Calculated properties

β-molybdenum digermanide (I4/mmm) / r2SCAN meta-GGA / E_f -0.10 eV per atom
orthorhombic Ca2SnO4 (dicalcium stannate) (Pbam) / r2SCAN meta-GGA / E_f -2.73 eV per atom
alpha-niobium hemicarbide (Pnma) / r2SCAN meta-GGA / E_f -0.59 eV per atom; vs observed: Nb2C (α, orthorhombic): formation enthalpy -186.3 kJ/mol
In2Ge2O7 (Fd-3m) / r2SCAN meta-GGA / E_f -1.84 eV per atom
orthorhombic MoTa (Cmmm) / r2SCAN meta-GGA / E_f -0.10 eV per atom
tetragonal Ni4Fe5 (I4/mmm) / r2SCAN meta-GGA / E_f -0.05 eV per atom
tetragonal AlCr4 (I4/m) / r2SCAN meta-GGA / E_f -0.11 eV per atom
WAl (P4/nmm) / r2SCAN meta-GGA / E_f 0.12 eV per atom
tetragonal Ir2EuAs2 (P4/nmm) / r2SCAN meta-GGA / E_f -0.74 eV per atom
GaTi2C MAX phase / r2SCAN meta-GGA / E_f -0.85 eV per atom
Sr3PtSn3 (Imm2) / r2SCAN meta-GGA / E_f -0.80 eV per atom
ZnCr2O4 (Fd-3m) / r2SCAN meta-GGA / E_f -2.28 eV per atom; vs observed: formation enthalpy -1539 kJ/mol, or -2.279 eV/atom (third-law analysis of published high-temperature equilibria)
chalcopyrite cadmium tin diphosphide / r2SCAN+rVV10 / E_f -0.16 eV per atom; vs observed: formation enthalpy -89.8 kJ/mol
rhombohedral CaCdC2O6 (R-3) / r2SCAN meta-GGA / E_f -1.97 eV per atom
orthorhombic AuCu5 (Cmmm) / r2SCAN meta-GGA / E_f -0.02 eV per atom
ScTiAs (P4/nmm) / r2SCAN meta-GGA / E_f -1.12 eV per atom
Ni3Si (Pm-3m) / r2SCAN meta-GGA / E_f -0.44 eV per atom; vs observed: formation enthalpy -35.5 kcal/mol (β', cubic)
monoclinic Bi2PtPdSr (P21/m) / r2SCAN+rVV10 / E_f -0.62 eV per atom
orthorhombic AlLa3O6 (Cmc21) / r2SCAN meta-GGA / E_f -3.63 eV per atom
hexagonal GaHf3C2 (P63/mmc) / r2SCAN meta-GGA / E_f -0.95 eV per atom
tetragonal ordered Ta0.5Nb0.5Al3 (P4/mmm) / r2SCAN meta-GGA / E_f -0.43 eV per atom
Cd4Te2SeS (I-42m) / r2SCAN meta-GGA / E_f -0.65 eV per atom
tetragonal TaTiC2 (I41/amd) / r2SCAN meta-GGA / E_f -0.91 eV per atom
Sc6Sn2O (P-3m1) / r2SCAN meta-GGA / E_f -1.16 eV per atom
rhombohedral NbGaF6 (R-3) / r2SCAN meta-GGA / E_f -2.94 eV per atom
Ir2B (P63/mmc) / r2SCAN meta-GGA / E_f -0.15 eV per atom
L12 hafnium trialuminide / r2SCAN meta-GGA / E_f -0.41 eV per atom; vs observed: HfAl3 (I4/mmm): formation enthalpy -148 kJ/mol (powder, 300 K, high-temperature direct drop calorimetry)
triclinic SnHf3O8 (P1) / r2SCAN meta-GGA / E_f -3.29 eV per atom
monoclinic CaAl2O4 (calcium monoaluminate) (P21/m) / r2SCAN meta-GGA / E_f -3.33 eV per atom; vs observed: CaAl2O4 (P21/c): formation enthalpy -2327 kJ/mol, or -3.445 eV/atom (298 K)
Ti4AlC3 (P63/mmc) / r2SCAN meta-GGA / E_f -0.91 eV per atom
Ca3PI3 (I4132) / r2SCAN+rVV10 / E_f -1.76 eV per atom
Mn3Fe3Ga2 (P-4m2) / r2SCAN meta-GGA / E_f -0.10 eV per atom